Simulation summary

We ran DFT-HSE06 on GeSn4C [Cm] and found that its ΔE_f is 0.45 eV per atom.
We ran PBEsol+DMFT on Ti3Te2 [I4/mmm] and found that its calculated bandgap energy is 0.00 eV.
We ran DFT (LDA) on CaCd5P4 [P-3m1] and found that its ΔE_f is -0.28 eV per atom.
When tetragonal SiS2 [I-42d] (+1.6% biaxial strain in the (100) plane) is calculated with DFT-PBEsol, the volume is 22.2 A^3/atom. In experiments on unstrained SiS2 (I-42d), the volume is 21.34 Å³/atom (diffraction).
When Ta5NbRh2 [P-4m2] is calculated with DFT-PBEsol (remark: without LO-TO splitting), the highest-frequency Γ mode without LO–TO splitting is 297 cm-1.
We ran DFT-HSE06 on KBiO2 [C2/c] and found that its calculated bandgap energy is 2.66 eV.
When CdSe [R3m] (-2% uniaxial strain along [1-100]) is calculated with PET-MAD-S 1.6 (machine-learned potential), the E_strained − E_unstrained is 1.607 meV atom⁻¹ and the uniaxial stress (tension positive) is -0.857 GPa.
We ran DFT-r2SCAN on AlIn3P3As [Pm] and found that its ΔE_f is -0.44 eV per atom.
When TaV3Si2C2 [P3m1] is calculated with r2SCAN+SOC, the ΔE_f is -0.59 eV per atom.
We ran DFT (LDA) on Ba2ScTiO6 [Fm-3m] (remark: without LO-TO splitting) and found that its highest-frequency Γ mode without LO–TO splitting is 749 cm-1.
When In4PN2Sb [Pm] is calculated with PET-OMAD-S (machine-learned potential), the Voigt–Reuss–Hill shear modulus is 30.71 GPa, the modulus of elasticity (Hill average) is 81.37 GPa, the maximum phonon frequency at Γ (simulation cell) is 490.8 cm-1, the ΔH_mix relative to In4N3Sb (Pmm2) and In4P3Sb (Pmm2) is 21.47 meV atom⁻¹, the Poisson's ratio (Hill) is 0.325 and the polycrystalline longitudinal sound velocity is 4.355 km/s.
We ran DFT-PBEsol on CdZnSe2 [Pmc2_1] and found that its volume is 25.1 A^3/atom.
We ran DFT-HSE06 on MoS3 [Imma] and found that its calculated bandgap energy is 0.00 eV.
We ran PET-OMAD-S+D3(BJ) (machine-learned potential) on Ag2CdSnTe4 [I-42m] and found that its K_0 is 49 GPa.
When AgInSe2O8 [C2/m] is calculated with DFT-PBEsol, the lowest ω_opt(Γ) (< 0 if imaginary) is 36.82 cm-1.
When Fr2PdPtO4 [Amm2] is calculated with DFT-PBEsol, the ΔE_f is -0.90 eV per atom.